Calculated properties

When V2O3 (R-3c) is measured, the ordered moment is 1.2 μB (for V). r2SCAN predicts that corundum-type divanadium trioxide has a maximum magnetic moment on an individual atom of 1.37 μ_B, a saturation magnetic polarisation J$_s$ of 0.00 T and an absolute spin polarisation at the Fermi level of 0.0 %.
r2SCAN gives Cs3TaSnP4 in Cmm2 a magnetization M of 0.0 μB per atom.
r²SCAN+U with independent particles and r²SCAN+U's gap, where absorption reaches 1 per μm predicts that infinite-layer FeSrO$_2$ (gap: own, wavelength: 589, thickness: 500) (remark: by direct transitions alone, 0.71 eV above the indirect gap) has an absorption onset (α = 1 μm⁻¹) of 1.83 eV.
r2SCAN predicts that Ti$_3$O$_4$ in Cmcm has a magnetization M of 0.0 μB per atom.
r2SCAN gives NiCaF$_6$ in R$\bar{3}$m a magnetization M of 0.0 μB per atom.
r2SCAN gives PtCo$_3$H in Pm$\bar{3}$m a maximum magnetic moment on an individual atom of 1.77 μ_B, a saturation magnetic polarisation J$_s$ of 1.30 T, an absolute spin polarisation at the Fermi level of 60 % and a ferromagnetic stabilization energy relative to the lowest competing magnetic order of 103 meV per magnetic atom.
Measurements on RuV (Pm-3m) find a volume of 13.37 Å³/atom (diffraction). r2SCAN gives CsCl-type RuV a mean atomic volume of 13 Å3/atom.
r2SCAN predicts that CsScMo2O8 in P-3m1 (no spin) has a calculated band gap of 4.1 eV.